Calculated properties

Within PBE, ordered In0.6Ga0.2Al0.2Sb (Cm) (+3% biaxial strain parallel to (100)) is found to have a longest distance from Ga to its first shell of neighbours of 2.790 Å and a strain normal to the (100) plane of -1.926 %.
Within PET-MAD-S 1.6 (machine-learned potential), MgGeN2 (magnesium germanium nitride) (P3m1) is found to have an elastic constant C44 of 66.60 GPa.
Fe2Co4InSi (R-3m) was studied in PET-OMat-S (machine-learned potential), where its lowest optical phonon at the zone centre (negative if imaginary) equals 128.3 cm⁻¹.
Within PET-MAD-S 1.6 (machine-learned potential), δ′-NbN (P63/mmc) (+0.8% biaxial strain in the (0001) plane) is found to have a volume of 10.9 Å³/atom. In the lab, unstrained NbN (P63/mmc) shows a volume of 10.55 Å³/atom (diffraction).
A nanosheet of ordered GeSTe0.5Se0.5 (in-plane εxx = εyy = -1.6%) was studied in LDA, where its mean distance to the nearest neighbour equals 2.442 Å, its height between the outermost atoms equals 3.321 Å, its shortest distance from Ge to its first shell of neighbours equals 2.338 Å and its longest distance from Ge to its first shell of neighbours equals 2.729 Å.
SnSi3 (P3m1) (-1.6% biaxial strain in the (0001) plane) was studied in PET-OMAD-S (machine-learned potential), where its volume equals 22.7 Å³/atom.
Within r²SCAN, MnZn (Pm-3m) (remark: doubtful) is found to have a volume of 14.3 Å³/atom. In experiments on it, the volume is 14.47 Å³/atom (diffraction).
Rb2CdHfTe4 (P-6m2) was studied in PET-OMat-S (machine-learned potential), where its elastic constant C44 equals 6.12 GPa and its Poisson's ratio (Hill average) equals 0.382.
Within PBEsol, ordered Sn0.5Ge0.5O2 (Cmmm) is found to have an energy of formation of -1.72 eV/atom.
CSi3 (P-4m2) (at p = 9 GPa) was studied in PET-OMAD-S (machine-learned potential), where its lowest optical phonon at the zone centre (negative if imaginary) equals 202.7 cm⁻¹.
Within PBEsol, hcp cobalt (under uniaxial strain of +2% in the [0001] direction, other dimensions fixed) is found to have a mean distance to the nearest neighbour of 2.453 Å, a shortest distance from Co to its first shell of neighbours of 2.453 Å and a longest distance from Co to its first shell of neighbours of 2.468 Å.
Y2Sc3N5 (C2/m) (-1.5% [100] uniaxial strain) was studied in PBEsol, where its longest distance from Y to its first shell of neighbours equals 2.429 Å and its mean transverse strain equals 0.308 %.
C40 VSi2 (P6222) (+3% biaxial strain in the (0001) plane) was studied in r²SCAN, where its density of states within about 0.2 eV of the Fermi level equals 0.510 states/eV per atom.
Within HSE06@PBE, CaF2 (Fm-3m) (-3% biaxial strain in the (001) plane, other dimensions held) is found to have a calculated smallest direct gap of 10.04 eV. Experiment gives unstrained CaF2 (Fm-3m) a smallest direct gap of 12.1 eV (far-UV reflectance).
Within PBE+D3, GaAl3N4 (P-43m) (+0.8% biaxial strain in the (001) plane) is found to have a hole mass (harmonic mean over directions) of 0.628 m_e.
YLiOTe (P3m1) was studied in r²SCAN, where its volume equals 21.3 Å³/atom.
ordered GeS0.25Se1.75 (C2) (+1% biaxial strain parallel to (010)) was studied in PET-OMat-S+D3(BJ) (machine-learned potential) (remark: doubtful: it relaxed to a cell whose proportions differ from the given one's by over 8%), where its volume equals 26.0 Å³/atom.
Co4NiAl5 (P4/m) (-3.6% biaxial strain parallel to (001)) was studied in TPSS, where its net moment equals 0.12 μB/atom.
WCrS2Se2 (P3m1) was studied in rev-vdW-DF2, where its lattice constant a equals 3.181 Å, its lattice constant c equals 12.57 Å, its density equals 6.904 g/cm³ and its mean distance to the nearest neighbour equals 2.403 Å.
In2BSb3 (Imm2) was studied in PBEsol, where its energy of formation equals 0.20 eV/atom.
ordered Sn0.5Ge0.5Si2N4 (Pm) (under uniaxial strain of +2.4% in the [100] direction, other dimensions fixed) was studied in HSE06@PBE, where its calculated band gap equals 3.84 eV.
Within PBE, ZrGeSiO6 (P2) (remark: doubtful) is found to have a hole mass (harmonic mean over directions) of 2.551 m_e.
Ti2VC3 (I4/mmm) was studied in SCAN, where its density of states within about 0.2 eV of the Fermi level equals 0.323 states/eV per atom.
Within WC, AgAl (P-6m2) (+1.6% biaxial strain parallel to (0001)) is found to have a density of states within about 0.2 eV of the Fermi level of 0.250 states/eV per atom and a mean Fermi velocity of 9.500 10⁵ m/s.
Within HSE06@PBE, BaCaSn2O6 (P4/mmm) is found to have a calculated band gap of 2.56 eV.
Within PET-OMAD-S (machine-learned potential), CuCsClI (P4/mmm) (remark: without LO-TO splitting) is found to have a top optical phonon of 285 cm-1.
Within r²SCAN, Ru3Ir (P-3m1) (+2% biaxial strain parallel to (11-20)) is found to have a strain normal to the (11-20) plane of -1.116 %.
NbW2Si6 (Fmmm) (-1% [001] uniaxial strain) was studied in PBE, where its density of states within about 0.2 eV of the Fermi level equals 0.269 states/eV per atom.
MgSiO3 (Ibam) was studied in mBJ, where its mean electron mass equals 0.56 m_e.
Within PBE, NaCl-type indium arsenide is found to have a density of states within about 0.2 eV of the Fermi level of 0.564 states/eV per atom and a mean Fermi velocity of 8.305 10⁵ m/s.
V5C2N3 (R-3m) (at p = 8 GPa) was studied in PBEsol, where its lattice constant a equals 2.866 Å, its lattice constant c equals 35.34 Å, its density equals 6.358 g/cm³, its mean distance to the nearest neighbour equals 2.016 Å and its mean distance from the V site to its 6 nearest neighbours equals 2.031 Å.
Within PET-OMAD-S (machine-learned potential), TaNb2WP4 (R3m) is found to have a volume of 15.9 Å³/atom.